When LiZrPt₂ in Fm-3m, No. 225 (at 2 GPa) is calculated with PBEsol, the volume per atom is 15.8 Å³/atom.
We ran PET-OMAD-S (machine-learned potential) on LaY2 in P-6m2 and found that its volume per atom is 32.3 Å³/atom.
We ran rev-vdW-DF2 on PbSnCS in R3m, No. 160 and found that its volume per atom is 24.3 Å³/atom.
We ran PBEsol on alpha-cesium fluorosulfite in Pnma, No. 62 and found that its volume per atom is 21.9 Å³/atom.
We ran PET-OMat-S (machine-learned potential) on Ga₄AlP₂Sb₃ in R3m, No. 160 and found that its volume per atom is 26.4 Å³/atom.
We ran PBE on RuNbN2 in P3m1 and found that its volume per atom is 12.6 Å³/atom.
We ran MACE-MPA-0 (machine-learned potential) on LaYNb₂O₈ in C2, No. 5 (+3% biaxial strain in the (010) plane) and found that its volume per atom is 14.1 Å³/atom.
When HfWN₂ in P-6m2, No. 187 (at 4 GPa) is calculated with PBEsol, the volume per atom is 10.5 Å³/atom.
We ran PBEsol on Ge₂HfN₄ in Pm, No. 6 (+4.5% biaxial strain in the (010) plane) and found that its volume per atom is 14.8 Å³/atom.
We ran PET-OMAD-S (machine-learned potential) on ZnAl2Se4 in I-42m and found that its volume per atom is 23.4 Å³/atom. When ZnAl2Se4 (I-4) is measured, the volume is 23.58 Å³/atom (diffraction).
We ran PET-OMat-S (machine-learned potential) on SnGeTe₂ in Cm, No. 8 and found that its volume per atom is 30.8 Å³/atom.
We ran PET-OMAD-S (machine-learned potential) on Mg₂SnSiN₄ in I-4, No. 82 (+2% biaxial strain in the (001) plane) and found that its volume per atom is 12.4 Å³/atom.
We ran PBE on Pb3Ti2SnO9 in Cm (-0.75% biaxial strain in the (001) plane) and found that its volume per atom is 14.5 Å³/atom.
When PtFeNi₂ in Pmmm, No. 47 is calculated with MACE-MPA-0 (machine-learned potential) (remark: not the ground state), the volume per atom is 12.6 Å³/atom.
When α-aluminum phosphate (at 5 GPa) is calculated with PET-OMat-S (machine-learned potential), the volume per atom is 12.1 Å³/atom. In the lab, AlPO4 (P3221) at ambient pressure shows a volume of 12.88 Å³/atom (298 K, diffraction).
We ran rSCAN on B₂SbAs in R3m, No. 160 and found that its volume per atom is 15.9 Å³/atom.
When Fe₂Co in R32, No. 155 (-1.5% biaxial strain in the (0001) plane) is calculated with PBEsol, the volume per atom is 9.6 Å³/atom.
We ran PBEsol on HfTiNb₂N₄ in P2/m, No. 10 (-1% uniaxial strain along [010]) and found that its volume per atom is 10.4 Å³/atom.
We ran PBE+U on PbHgS2 in P3m1 and found that its volume per atom is 31.4 Å³/atom.
We ran PET-MAD-S 1.6 (machine-learned potential) on Si5Sn in R32 and found that its volume per atom is 17.6 Å³/atom.
We ran WC on BaCaHf₂O₆ in Fm-3m, No. 225 and found that its volume per atom is 14.0 Å³/atom.
When ScVO₂Se₂ in P-6m2, No. 187 is calculated with PBE+D3(BJ), the volume per atom is 14.7 Å³/atom.
We ran MACE-MPA-0 (machine-learned potential) on Al₄P₃N in Amm2, No. 38 and found that its volume per atom is 17.8 Å³/atom.
We ran PBE on Pb₂SnNbO₆ in P4/mmm, No. 123 and found that its volume per atom is 14.8 Å³/atom.